DFT results

Compound  Space group  Case  Theory  Result  lab value
2H-BaMnO3  P63/mmc  -  r2SCAN+U+rVV10  largest atomic moment 2.52 μB; magnetisation 0.00 T; lead of parallel spins over the best other order -113 meV per magnetic atom  ordered moment = 1.31 μB (for Mn, 1.7 K, neutron powder diffraction)
KSbS3  C2/c  -  r2SCAN+rVV10  calculated least direct gap 1.77 eV  -
NiFeS15  P1  -  DFT-PBE  volume 30 Å³/atom  -
MoSi2N4  P63/mmc  -  DFT-HSE06  calculated band gap 2.2 eV  MoSi2N4 (P-6m2): band gap = 1.94 eV (film, 2D layer grown by CVD)
BaBiScHfO6  F-43m  -  DFT-r2SCAN  volume 14 Å³/atom  -
NaY2InS4  P2/m  -  DFT-HSE06  calculated band gap 1.2 eV  -
CeRe2B6  Immm  -  DFT-r2SCAN  density 10.50 g/cm³; energy above competing phases 70 meV/atom; cohesive energy 6.73 eV/atom; states at Fermi level 0.31 per eV per atom  -
Cs5GdS4  P21212  -  DFT-PBE  volume 46 Å³/atom  -
Ba3SbBr3  Pm-3m  -  DFT-HSE06  calculated band gap 1.6 eV  -
Li4AgBiS4  R-3m  -  r2SCAN+rVV10  density 4.25 g/cm³; energy above competing phases 57 meV/atom; cohesive energy 3.44 eV/atom  -
PaSe2Br  P21/m  -  optB86b-vdW  volume 28 Å³/atom  -
KFe2P2  I4/mmm  double counting: fixed, kelvin: 600  PBEsol+DMFT at 600 K with a fixed double counting, paramagnetic  paramagnet's gap by DMFT 0.0 eV; mass enhancement by DMFT 1.9; electronic heat capacity coefficient γ by DMFT, per formula unit 24.8 mJ/(mol K²); paramagnet's largest lasting local moment along one axis by DMFT 0.8 μB; largest instantaneous local moment along one axis by DMFT 1.94 μB  -